Simulation summary

formula; space group; case; theory; remark; highest Γ-point phonon frequency [cm⁻¹]; experimental value
GaScAl2O6; No. 44; -; SevenNet-l3i5 (machine-learned potential); without LO-TO splitting; 735; -
indium phosphide; -; ε_[001] = +0.8%, uniaxial; PET-OMat-S+D3(BJ) (machine-learned potential); without LO-TO splitting; 296; unstrained InP (zinc blende, F-43m): highest zone-centre phonon = 305 cm⁻¹ (single crystal, 300 K, Raman scattering)
Ti4ZnGeC2; No. 187; -; PET-OMat-S (machine-learned potential); without LO-TO splitting; 636; -
InGa3Se4; No. 156; -; PBE+D3(BJ); without LO-TO splitting; 303; -
Cr3GaP; No. 221; -; DFT (LDA); without LO-TO splitting; 656; -
GaBP2; No. 156; biaxially strained by -1% in the (0001) plane; DFT-PBEsol; without LO-TO splitting; 711; -
Al7P6As; No. 8; -; DFT-PBEsol; without LO-TO splitting; 437; -
Al4As3Sb; No. 38; -; PBE+D3; without LO-TO splitting; 374; -
orthorhombic perovskite barium titanate; -; biaxially strained by -0.75% in the (010) plane; DFT-PBEsol; without LO-TO splitting; 507; unstrained BaTiO3 (Amm2): highest zone-centre phonon = 532 cm⁻¹ (Raman scattering)
CdMg3S4; No. 156; -; DFT-PBEsol; without LO-TO splitting; 384; -
LaIn3; No. 221; -; DFT-PBEsol; without LO-TO splitting; 145; -
TiNiSi4; No. 38; -; SevenNet-l3i5 (machine-learned potential); without LO-TO splitting; 451; -